| Crystal | Symmetry | System | Theory | Remark | Cell volume per atom [Å³ per atom] | measured |
|---|---|---|---|---|---|---|
| orthorhombic WVN2 | Pmm2 | -2.4% uniaxial strain along [001] | PBE+rVV10L | - | 9.3 | - |
| rhombohedral In4PAs3 | R3m | - | PBE | - | 28.8 | - |
| tetragonal Cs2ClBr | P4/mmm | +3.6% biaxial strain in the (001) plane | PBEsol | - | 38.0 | - |
| ZrV | Cmmm | - | PBE | not the ground state | 18.2 | - |
| orthorhombic AgCaO2 | Cmme | - | PBE+D4 | - | 13.4 | - |
| trigonal GaIn3Se3S | P3m1 | - | PET-MAD-S 1.6+D3(BJ) (machine-learned potential) | - | 27.3 | - |
| trigonal AlYBN3 | P3m1 | - | PBE | - | 11.4 | - |
| cubic Ti4C3N | Pm-3m | +3% uniaxial strain along [001] | PBEsol | - | 9.9 | - |
| Ti3V2CN4 | R-3m | - | LDA | - | 8.8 | - |
| K3BiCl6 | Fm-3m | - | r2SCAN | - | 35.4 | - |
| rhombohedral Al3In4P3As4 | R3m | +0.5% biaxial strain in the (0001) plane | GFN1-xTB (tight binding) | - | 24.6 | - |
| rhombohedral Cd4SeTe3 | R3m | - | optB88-vdW | - | 35.1 | - |
| trigonal ReWS3Se | P3m1 | - | LDA | - | 17.3 | - |
| orthorhombic GeSc2SeTe3 | Imm2 | +3% uniaxial strain along [001] | PET-OMAD-S (machine-learned potential) | - | 27.5 | - |
| orthorhombic Sn3Ge2C | Imm2 | - | PET-OMat-S (machine-learned potential) | - | 24.6 | - |
| kyawthuite (bismuth antimonate) | - | - | MACE-MPA-0 (machine-learned potential) | - | 14.0 | volume = 12.86 Å³/atom (293 K, diffraction) |
| VNbCN | P3m1 | - | PBE | - | 10.1 | - |
| LiVO2 | P4/mmm | - | LDA+U | not the ground state; doubtful | 8.4 | - |
| trigonal Ga8As7P | P3m1 | -2.4% biaxial strain in the (0001) plane | LDA | - | 20.9 | - |
| orthorhombic Cd3MgO4 | Pmm2 | at 10 GPa | PBE | - | 12.1 | - |
| tetragonal Al2AsPO8 | I-4 | +1.2% biaxial strain in the (001) plane | PBEsol | - | 16.4 | - |
| Au2CuInSn4 | P2/m | +2.25% uniaxial strain along [100] | r2SCAN | - | 23.7 | - |
| hexagonal Al2GaB3N6 | P-6m2 | - | r²SCAN+D3(BJ) | - | 12.5 | - |
| tetragonal VTaN | P4/nmm | - | PET-MAD-S 1.6 (machine-learned potential) | - | 11.5 | - |
| Ta3VO8 | Cmmm | - | PET-OMat-S (machine-learned potential) | - | 12.0 | - |
| rhombohedral BiAgPI | R3m | - | LDA | - | 25.3 | - |
| hexagonal GaInTe2 | P-6m2 | - | PBE+D3(BJ) | - | 32.4 | - |
| SnGe | P3m1 | -1.2% biaxial strain in the (0001) plane | PBEsol | - | 28.1 | - |
| orthorhombic GeSiO4 | Pmn21 | - | rigid-ion Morse (force field) | - | 8.9 | - |
| Sr2HfTiO6 | I4/m | -1% biaxial strain in the (001) plane | PBEsol | - | 12.4 | - |
| tetragonal Zn4ThC4 | I4/m | - | r2SCAN | - | 12.9 | - |
| trigonal Cd4S3Se | P3m1 | - | SCAN | - | 26.0 | - |